{"compound": "cubic AuAl5S8", "space_group": "F-43m", "method": "r2SCAN", "orientationally averaged effective hole mass (harmonic average) [m_e]": 0.938}
{"compound": "cubic Au2Pb", "space_group": "Fd-3m", "system": "(001) biaxial strain, ε = -0.8%", "method": "r2SCAN", "remark": "doubtful: the k-mesh, or the interpolation on it, may be too coarse", "volume [Å³/atom]": 21.6, "measured": "unstrained Au2Pb (Fd-3m): volume 20.75 Å³/atom (diffraction)"}
{"compound": "rhombohedral AlBSb2", "space_group": "R3m", "system": "(0001) biaxial strain, ε = +0.75%", "method": "LDA", "average DOS within approximately ±0.2 eV of the Fermi level [states/eV per atom]": 0.035}
{"compound": "honeycomb Na2IrO3", "system": "under uniaxial strain of +2.25% in the [100] direction", "method": "PBE", "maximum first-shell bond length around iridium [Å]": 2.074, "mean transverse strain ε_trans [%]": -0.660}
{"compound": "rhombohedral NiAl3", "space_group": "R-3m", "system": "(0001) biaxial strain, ε = +0.75%", "method": "LDA", "average DOS within approximately ±0.2 eV of the Fermi level [states/eV per atom]": 0.299, "strain energy per atom [meV atom⁻¹]": 0.933, "average in-plane stress (tensile positive) [GPa]": 1.246}
{"compound": "B1 YN", "system": "under uniaxial strain of +1.6% in the [110] direction", "method": "RPBE", "strain energy per atom [meV atom⁻¹]": 3.248, "uniaxial normal stress (compression negative) [GPa]": 4.291}
{"compound": "tetragonal GaAl2P3", "space_group": "I-4m2", "system": "+2% biaxial strain parallel to (100), zero out-of-plane strain", "method": "GFN1-xTB (tight binding)", "strain energy per atom [meV atom⁻¹]": 8.676, "average in-plane stress (tensile positive) [GPa]": 3.056}
{"compound": "zinc blende BAs", "method": "LDA", "orientationally averaged effective hole mass (harmonic average) [m_e]": 0.234}
{"compound": "3C-SiC", "space_group": "F-43m", "method": "PET-MAD-S 1.6+D3(BJ) (machine-learned potential)", "volume [Å³/atom]": 10.2, "measured": "volume 10.35 Å³/atom (diffraction)"}
{"compound": "monoclinic ordered PtNiGe0.5Si1.5", "space_group": "Pm", "method": "PBE", "average DOS within approximately ±0.2 eV of the Fermi level [states/eV per atom]": 0.272}
{"compound": "tetragonal ordered K0.75Na0.25CuMoN2", "space_group": "I-4m2", "system": "4.5 GPa", "method": "PET-OMAD-S (machine-learned potential)", "volume [Å³/atom]": 14.9}
{"compound": "ZrGeO4", "space_group": "I-4m2", "system": "+4.5% biaxial strain in the (110) plane", "method": "LDA", "frequency of the lowest Γ-point optical mode (negative values denote imaginary frequencies) [1/cm]": 144.1, "mean electronic dielectric constant ε_∞": 4.516, "polarization-averaged long-wavelength refractive index": 2.125}
{"compound": "orthorhombic Mn3Co2RuGe6", "space_group": "Cmmm", "method": "PBEsol", "maximum atom-resolved spin moment [μ_B]": 1.757}
{"compound": "tetragonal ordered BaZr0.5Ti0.5O3", "space_group": "P4/mmm", "system": "initial structure: P4/mmm", "method": "r2SCAN", "lattice parameter a [Å]": 5.785, "c lattice constant [Å]": 4.127, "calculated density [g/cm3]": 6.130, "mean nearest-neighbor separation [Å]": 2.187, "minimum nearest-neighbour distance for Ti [Å]": 1.980}
{"compound": "zinc blende BeS", "space_group": "F-43m", "system": "under uniaxial strain of -1% in the [001] direction", "method": "GW (G₀W₀@LDA)", "theoretical E_g (direct) [eV]": 7.166}
{"compound": "orthorhombic SrPbHfTiO6", "space_group": "Pmm2", "system": "under uniaxial strain of -1.2% in the [100] direction", "method": "PBE", "theoretical energy gap [eV]": 2.34}
{"compound": "cubic BaSnO3", "space_group": "Pm-3m", "system": "uniaxial ε_[110] = +1.5%, ε_⊥ = 0", "method": "rigid-ion Morse (force field)", "strain energy per atom [meV atom⁻¹]": 2.669, "uniaxial normal stress (compression negative) [GPa]": 3.996}
{"compound": "orthorhombic PAsO4", "space_group": "Pnma", "system": "(001) biaxial strain, ε = -2.4%", "method": "r2SCAN+rVV10", "remark": "without LO-TO splitting", "highest Γ-point phonon frequency [1/cm]": 1252}
{"compound": "trigonal Cs2PdC2", "space_group": "P-3m1", "method": "PBE", "volume [Å³/atom]": 30.9, "measured": "volume 29.02 Å³/atom (diffraction)"}
{"compound": "orthorhombic ordered Si0.25Ge0.75O2", "space_group": "Immm", "system": "(001) biaxial strain, ε = -1%", "method": "LDA", "average electron effective mass [m_e]": 0.32}
{"compound": "HfSeTe", "system": "two-dimensional crystal, both in-plane lattice constants changed by +6%", "method": "PBEsol", "remark": "doubtful", "ionization potential (IP) [eV]": 5.07}
{"compound": "rhombohedral ScCuO2", "method": "r2SCAN", "volume [Å³/atom]": 12.8, "measured": "volume 12.75 Å³/atom (diffraction)"}
{"compound": "trigonal ordered MgPb2S2.5Se0.5", "space_group": "P3m1", "system": "at the lattice parameters of Mg2Cd4S5Se", "method": "PBE", "mean nearest-neighbor separation [Å]": 2.502, "⟨d⟩ from the Pb site to its 4 NNs [Å]": 2.665}
{"compound": "orthorhombic MnFe3Ge8", "space_group": "C222", "system": "under uniaxial strain of +1% in the [010] direction", "method": "PET-OMat-S (machine-learned potential)", "strain energy per atom [meV atom⁻¹]": 0.900, "uniaxial normal stress (compression negative) [GPa]": 1.956}
{"compound": "Ge2MoCrTe6", "system": "two-dimensional crystal", "method": "rVV10", "ionization potential (IP) [eV]": 5.13}
{"compound": "rock salt NbC", "system": "(001) biaxial strain, ε = +1.6%", "method": "PET-MAD-S 1.6 (machine-learned potential)", "remark": "without LO-TO splitting", "highest Γ-point phonon frequency [1/cm]": 452, "measured": "unstrained NbC (Fm-3m): zone-centre TO phonon 17 THz, or 567 cm⁻¹ (zone-centre optical mode, TO and LO not distinguished)"}
{"compound": "tetragonal Cs2AgSbI6", "space_group": "P4/mmm", "method": "PET-OMat-S (machine-learned potential)", "volume [Å³/atom]": 45.4}
{"compound": "β-Sn3N4", "space_group": "P63/m", "method": "PBEsol", "calculated density [g/cm3]": 5.897, "mean nearest-neighbor separation [Å]": 2.030, "lattice parameter a [Å]": 8.832, "c lattice constant [Å]": 3.436, "⟨d⟩ from the Sn site to its 4 NNs [Å]": 2.040, "measured": "Sn3N4 (γ, spinel, Fd-3m): density 7.42 g/cm³"}
{"compound": "trigonal Cd4Zn2S3Se3", "space_group": "P3m1", "method": "PBE+D3", "average electron effective mass [m_e]": 0.10}
{"compound": "rhombohedral ordered Ge0.2Si0.8C", "space_group": "R3m", "system": "0.5 GPa", "method": "rev-vdW-DF2", "relative change in volume ΔV/V_0 [%]": -0.603}
{"compound": "monoclinic AgP2VSe6", "space_group": "C2", "method": "rev-vdW-DF2", "ΔH_f [eV atom⁻¹]": -0.23}
{"compound": "monoclinic K5SnAs3", "space_group": "P21/c", "method": "PBEsol", "lattice parameter a [Å]": 9.194, "length of lattice vector b [Å]": 8.253, "c lattice constant [Å]": 17.73, "calculated density [g/cm3]": 3.105, "mean nearest-neighbor separation [Å]": 3.019, "interaxial angle β in the conventional cell [degrees]": 121.0, "measured": "a = 9.219 Å (single crystal, 293 K, single-crystal X-ray diffraction, on the paper's own axes)"}